Q: What does PBE give for ordered W0.5Mo0.5Se3 in P4mm (remark: doubtful)?
A: The density of electronic states g(E) within roughly 0.2 eV on either side of the Fermi level is 0.341 states/eV per atom.

Q: What does HSE06@PBE give for PbSnO3 in Amm2?
A: The calculated VBM–CBM gap is 2.13 eV.
In the lab, PbSnO3 (Fd-3m) shows a band gap of 2.8 eV (powder, UV-vis diffuse reflectance).

Task: estimate the PBEsol result for ScAlS2Se in P2/m.
Answer: heat of formation -1.18 eV atom⁻¹

Task: estimate the PBEsol result for RhCo2CuAl2 in P-4m2.
Answer: density of electronic states g(E) within roughly 0.4 eV on either side of the Fermi level 1.022 states/eV per atom, spin polarisation near the Fermi level -58.59 % and largest single-site spin moment (m_max) 1.645 Bohr magnetons

Q: What does LDA give for AgAlTe2 in Amm2 (at 1 GPa)?
A: The atomic volume is 25.3 Å3/atom.
Experimentally, AgAlTe2 (I-42d) at ambient pressure has a volume of 29.31 Å³/atom (diffraction).

Q: What does HSE03 give for K2TaSbO6 in P4/mmm?
A: The calculated direct gap Eg,dir is 2.753 eV.

Q: What does PBE give for Fe2S3 in R-3c (+1.5% uniaxial strain along [0001])?
A: The E_strained − E_unstrained is 1.780 meV per atom and the σ (uniaxial, tension positive) is 2.415 GPa.

Q: What does PET-OMAD-S (machine-learned potential) give for ordered MgS0.8Se0.2 in R3m?
A: The GH is 16.15 GPa, the modulus of elasticity (Hill average) is 44.02 GPa, the elastic stiffness coefficient c11 is 80.82 GPa, the elastic stiffness coefficient c12 is 42.74 GPa, the elastic stiffness coefficient c13 is 37.53 GPa and the elastic stiffness coefficient c33 is 85.64 GPa.

Q: What does PBEsol+U+D3(BJ)-ATM give for ordered Zr0.5Ti0.5O2 in Pmmn?
A: The electron effective mass m* is 1.10 mₑ.

Q: What does PBE give for ordered Sr0.5Ca0.5O in R-3m (remark: without LO-TO splitting)?
A: The ω_max(Γ) is 438 cm^-1.

Task: estimate the PBEsol result for PtVGeSi in Pm (+1.5% biaxial strain in the (001) plane).
Answer: density of electronic states g(E) within roughly 0.2 eV on either side of the Fermi level 0.643 states/eV per atom, E_strained − E_unstrained 4.798 meV per atom and avg. in-plane stress (+ = tension) 3.508 GPa

Task: estimate the SevenNet-l3i5+D3(BJ) (machine-learned potential) result for Ba2ZrTiO6 in Fm-3m.
Answer: atomic volume 13.9 Å3/atom

Q: What does PBEsol give for InGaAl2N4 in Pmm2 (remark: without LO-TO splitting)?
A: The ω_max(Γ) is 702 cm^-1.

Task: estimate the PBE result for a two-dimensional (2D) nanosheet of InBCO (remark: without LO-TO splitting).
Answer: ω_max(Γ) 813 cm^-1

Q: What does MACE-MPA-0 (machine-learned potential) give for WIrO4 in Pmmm (+1% uniaxial strain along [100]) (remark: doubtful: it relaxed to a cell whose proportions differ from the given one's by over 8%)?
A: The atomic volume is 11.7 Å3/atom.

Task: estimate the PBEsol result for SrHfSb2Te2 in P4mm (-0.75% biaxial strain in the (100) plane).
Answer: atomic volume 27.4 Å3/atom

Q: What does PBEsol give for Zn6SeS2Te3 in P31m?
A: The incompressibility is 59 GPa.

Q: What does PBEsol give for BaZrO3 in I4/mcm (-1.5% uniaxial strain along [001]) (remark: doubtful)?
A: The directionally averaged hole effective mass (harmonic mean) is 1.257 mₑ.

Q: What does PBEsol give for CaTi4P6O24 in R-3 (+2.25% uniaxial strain along [0001])?
A: The atomic volume is 13.0 Å3/atom.

Q: What does MACE-MPA-0+D3(BJ) (machine-learned potential) give for InGa3Se2S2 in P3m1 (-1.5% uniaxial strain along [1-100]) (remark: without LO-TO splitting)?
A: The ω_max(Γ) is 315 cm^-1.

Q: What does PBE give for Co3Pd2Ni2 in R3m?
A: The unit cell dimension a is 2.616 Å, the lattice parameter c is 43.86 Å, the ρ is 9.719 g/cm3 and the nearest-neighbor distance averaged over all atoms is 2.529 Å.

Q: What does SCAN give for Rh3Pb2S2 in R-3m?
A: The density of electronic states g(E) within roughly 0.2 eV on either side of the Fermi level is 0.490 states/eV per atom.

Q: What does PBE+D3(BJ) give for BiScPI in P3m1?
A: The heat of formation is -0.36 eV atom⁻¹.

Q: What does LDA give for Cd2SSe in Pmn21 (+1.2% shear strain between [100] and [010])?
A: The nearest-neighbor distance averaged over all atoms is 2.513 Å, the shortest Se–neighbor distance in the first coordination shell is 2.580 Å and the longest Se bond length in the first coordination shell is 2.598 Å.